Computed values

HISS predicts that GdCo3B2 in P6/mmm, No. 191 has a total magnetic moment per atom of 1.37 μB per atom. In the lab, it shows a saturation moment per atom of 1.09 μB (magnetization at 4.2 K up to 7 T). PBEsol gives L12 CrNi3 a total magnetic moment per atom of 0.54 μB per atom. PBEsol predicts that MnFe2Ga3 in Cmmm has a total magnetic moment per atom of 0.00 μB per atom. LAK predicts that TiAg in Pmma (-1.2% biaxial strain in the (010) plane) has a total magnetic moment per atom of 0.64 μB per atom. MS-PBEl predicts that YRhCoP2 in I-4m2, No. 119 (on the lattice of CaRhCoP2) has a total magnetic moment per atom of 0.27 μB per atom. MS1 predicts that Nb3CrC4 in Pm-3m, No. 221 (-1% biaxial strain in the (001) plane) has a total magnetic moment per atom of 0.28 μB per atom. r2SCAN gives SrVNiAs2 in I-4m2 a total magnetic moment per atom of 0.24 μB per atom. r2SCAN gives TiCu2Co2 in I4/mmm, No. 139 a total magnetic moment per atom of 0.73 μB per atom. PBEsol gives Fe6CoNi3 in Amm2, No. 38 a total magnetic moment per atom of 1.74 μB per atom. TASK predicts that NiZrO3 in R-3, No. 148 has a total magnetic moment per atom of 0.40 μB per atom. PBEsol+SOC predicts that Fe6ZnGe in P4/mmm, No. 123 (+1.6% biaxial strain in the (001) plane) has a total magnetic moment per atom of 1.75 μB per atom. mBEEF predicts that YCo2SiAs in I4mm, No. 107 (on the lattice of YCo2SiP) has a total magnetic moment per atom of 0.25 μB per atom. PBEsol gives SrCr2C2 in I4/mmm a total magnetic moment per atom of 0.13 μB per atom. PBEsol gives V3Fe5 in R32 (remark: doubtful) a total magnetic moment per atom of 0.66 μB per atom. PBEsol predicts that corundum-type V2O3 in R-3c (+2.4% uniaxial strain along [0001], other dimensions held) has a total magnetic moment per atom of 0.44 μB per atom. WC predicts that Co2GaGe in Fm-3m, No. 225 (+4.5% biaxial strain in the (001) plane, other dimensions held) has a total magnetic moment per atom of 0.31 μB per atom. SOGGA gives MgCrO2 in P4/mmm, No. 123 (remark: not the ground state) a total magnetic moment per atom of 0.91 μB per atom. TPSS gives MnPd2 in Immm (remark: not the ground state) a total magnetic moment per atom of 1.52 μB per atom. r2SCAN+SOC gives Ti3Co2Cu in P4/mmm a total magnetic moment per atom of 0.18 μB per atom. r2SCAN+rVV10 gives NbMoSeTe3 in P3m1, No. 156 (-3% biaxial strain in the (0001) plane) (remark: doubtful: two programs disagree under rVV10) a total magnetic moment per atom of 0.13 μB per atom. SCAN predicts that Mg2TiAl in F222, No. 22 (remark: doubtful: the run may have ended in a false, metastable or unconverged electronic or spin state) has a total magnetic moment per atom of 0.00 μB per atom. r2SCAN+SOC gives CrMoSi4C6 in P3m1 a total magnetic moment per atom of 0.17 μB per atom. WC predicts that La2FeNiO6 in R-3, No. 148 has a total magnetic moment per atom of 0.40 μB per atom. r2SCAN gives Mn3Ge in I4/mmm, No. 139 (+1% biaxial strain in the (100) plane) (remark: not the ground state) a total magnetic moment per atom of 2.39 μB per atom. Experimentally, unstrained Mn3Ge (D0_22, I4/mmm) has a saturation moment per atom of 0.23 μB (298 K, composition Mn3.4Ge). PBEsol+SOC gives Ti2AgAl3 in R-3m, No. 166 a total magnetic moment per atom of 0.14 μB per atom. PBEsol+SOC predicts that Ti2CoAl in F-43m has a total magnetic moment per atom of 0.50 μB per atom. rVV10 gives MnNiTe4 in P2/m, No. 10 a total magnetic moment per atom of 0.43 μB per atom. r2SCAN+rVV10 predicts that Co3InN in Pm-3m, No. 221 has a total magnetic moment per atom of 0.66 μB per atom. BLYP predicts that CrCoSe2 in P-31m has a total magnetic moment per atom of 1.17 μB per atom. r2SCAN predicts that VFe4Pd in F-43m, No. 216 (on the lattice of NbFe4Pd) (remark: doubtful) has a total magnetic moment per atom of 1.36 μB per atom. TPSS gives ZrPtCoZn in I-4m2, No. 119 a total magnetic moment per atom of 0.26 μB per atom. AM05 gives MnCo5Pt2 in I4/mmm a total magnetic moment per atom of 1.58 μB per atom.